Simulation summary

Compound  Space group  Case  Theory  V/N [A^3/atom]  experiment
ZnIn$_2$P$_2$Te  Pmn2$_1$, no. 31  -  r2SCAN+rVV10  26.3  -
CrGe$_2$O$_6$  I4$_1$md, no. 109  -  r2SCAN+U  9.4  -
Ga$_2$RuO$_5$  C2/c, no. 15  -  DFT (r2SCAN)  9.9  -
Hf3MoAs6  Pmc21  -  r2SCAN+rVV10  18.3  -
B12C2Tm  Immm  -  DFT (r2SCAN)  7.6  -
Ba2Ti2Te5  P21/m  -  DFT (r2SCAN)  34.9  -
Pd$_2$SnBi$_2$  C2/m, no. 12  -  r2SCAN+rVV10  22.6  -
Gd$_2$MoO$_5$  C2/m, no. 12  -  DFT (r2SCAN)  13.7  -
Sc$_2$IrO$_5$  Cm, no. 8  -  hybrid DFT (HSE06)  11.5  -
SrHfF$_6$  Fm-3m, no. 225  -  DFT (r2SCAN)  21.6  SrHfF6 (P21/c): volume = 15.94 Å³/atom (293 K, diffraction)
GeV$_3$OS$_4$  P-1, no. 2  -  r2SCAN+rVV10  16.4  -
SrMg$_2$Fe$_2$Cu$_2$P$_4$  I4mm, no. 107  -  DFT-PBEsol  15.3  -
Li$_3$NbO$_3$  R3, no. 146  no spin  DFT (r2SCAN)  9.3  -
TiTaN$_3$  Amm2, no. 38  -  DFT (r2SCAN)  12.2  -
AlGe$_4$  I4$_1$/a, no. 88  -  DFT (r2SCAN)  23.4  -
LiFe$_4$GaO$_8$  F-43m, no. 216  -  r2SCAN+U  10.5  -
NbTeF$_2$  C2/m, no. 12  -  r2SCAN+rVV10  21.4  -
BaCr5Fe3  P4/nmm  -  DFT (r2SCAN)  17.9  -
HgCdSi$_2$P$_4$  I-4, no. 82  -  hybrid DFT (HSE06)  21.2  -
Hg$_2$PoS  F-43m, no. 216  -  r2SCAN+rVV10  31.5  -
Ba3Sr5Si16  Pm  -  DFT (r2SCAN)  27.1  -
NiPd$_6$TlH$_2$  P4/mmm, no. 123  -  DFT-PBEsol  12.4  -
NiAl2O5  C2/m  -  r2SCAN+U  9.8  -
Ti$_2$VCoZnSi  Pc, no. 7  -  DFT (r2SCAN)  13.7  -